First-principles data

PBE predicts that the (11-20) surface plane of Al2NP (space group P3m1, No. 156) (3.5 Å film) has an electron affinity of 3.08 eV.
PBEsol predicts that the (110) surface plane of CoGeRuSi (space group P4mm, No. 99) (4.4 Å film) has an average nearest-neighbor distance of 2.344 Å, a vertical distance between the film's topmost and bottommost nuclei of 2.754 Å and a shortest interatomic contact of 2.215 Å.
PBEsol gives BaGa5 (space group P6/mmm) an average volume per atom of 21.9 Å^3/atom.
r2SCAN gives B1 calcium monoselenide a unit-cell parameter a of 5.943 Å, a theoretical density of 3.767 g/cm^3, an average nearest-neighbor distance of 2.971 Å and a shortest interatomic contact of 2.971 Å. In experiments on it, a = 5.91 Å (rocksalt) and the density is 3.8 g/cm³.
r²SCAN+rVV10 gives ordered Si0.5Ge0.25Sn0.25 (space group P-4m2, No. 115) a calculated largest energy gap near the Fermi level of 0.317 eV and a calculated gap between the highest occupied and lowest unoccupied levels of 0.317 eV.
r2SCAN gives LaCu2InO4 (space group C2/m) a CBM effective mass of 0.53 m_0.
r2SCAN predicts that hafnium-site zirconium (site 2 of 2) in ordered Hf0.8Ti0.2N (space group I4/mmm, No. 139) (1 in 20) has an electronic density of states near the Fermi level (within about 0.4 eV) of 0.332 states/eV per atom.
AM05 predicts that the (110) surface of SnGe (space group F-43m) (11.0 Å film, hydrogen-capped) has an ionization potential of 4.33 eV.
r²SCAN+D3(BJ) gives sulfur-site nitrogen (site 1 of 7) in ordered W0.5Mo0.5S1.75Te0.25 (space group P3m1, No. 156) (1 in 21) a calculated gap between the highest occupied and lowest unoccupied levels of 0.000 eV.
PBEsol predicts that the (110) surface plane of molybdenum tetraboride (MoB4) (space group Immm, No. 71) (5.1 Å film) has an electronic density of states near the Fermi level (within about 0.2 eV) of 0.393 states/eV per atom.
PBE gives AgHfRbTe3 (space group P2_1/m, No. 11) a ΔEf of -0.80 eV atom⁻¹.
MACE-MPA-0+D3(BJ) (machine-learned potential) predicts that ordered Si0.25Ge0.75O2 (space group C2, No. 5) has an average volume per atom of 14.7 Å^3/atom.
r2SCAN gives the (11-20) surface of Ti4Al2CN (space group P-3m1) (4.5 Å film) an electronic density of states near the Fermi level (within about 0.2 eV) of 0.739 states/eV per atom.
r2SCAN gives sulfur-site chlorine (site 2 of 2) in SSeTeZn3 (space group P3m1, No. 156) (1 in 6) (remark: doubtful) a substitution energy of 1.36 eV.
PBE+D3(BJ) predicts that the (110) surface plane of zinc blende gallium bismide (6.8 Å film) has a calculated band gap of 0.00 eV.
LDA gives the (0001) surface plane of trigonal tellurium (4.0 Å film) a calculated band gap of 0.00 eV. In experiments on bulk Te (P3121), the band gap is 0.33 eV.
PBE predicts that the (100) surface plane of α-tungsten diphosphide (7.4 Å film) has an electronic density of states near the Fermi level (within about 0.2 eV) of 0.535 states/eV per atom.
r2SCAN gives ordered Hf0.5Zr0.5TaSe4 (space group P2/m, No. 10) an electronic density of states near the Fermi level (within about 0.4 eV) of 0.383 states/eV per atom.
PBEsol predicts that a neutral As vacancy in Nb2CAs MAX phase (space group P63/mmc) (32-atom cell) has an electronic density of states near the Fermi level (within about 0.4 eV) of 0.389 states/eV per atom.
PBE+D3(BJ) predicts that sulfur-site chlorine in MoS2Se2Ta (space group P-6m2, No. 187) (under -3% of biaxial strain in the (0001) plane (on the ordered crystal's own axes), 1 in 8) has a substitution energy of 0.93 eV.
PBE gives carbon-site arsenic (site 2 of 5) in C5Si3Ta2 (space group Cm, No. 8) (1 in 15) a unit-cell parameter a of 5.603 Å, a lattice parameter b of 3.235 Å, a length of lattice vector c of 13.95 Å, an average nearest-neighbor distance at the 4-coordinate dopant site of 2.392 Å and a ΔV_atom/V_atom of 4.053 %.
PBE predicts that a slab model of the (111) surface of Al2Pd (about 14 Å thick) (remark: doubtful) has an electronic density of states near the Fermi level (within about 0.2 eV) of 0.410 states/eV per atom.
LDA gives AlGa2Li3O6 (space group C2/m, No. 12) a VRH shear modulus G of 96.55 GPa and an aggregate Young's modulus Y (VRH) of 238.4 GPa.
PBE+D3(BJ) gives the neutral vacancy in copper (Cu) (27-atom cell) an electronic density of states near the Fermi level (within about 0.4 eV) of 0.267 states/eV per atom.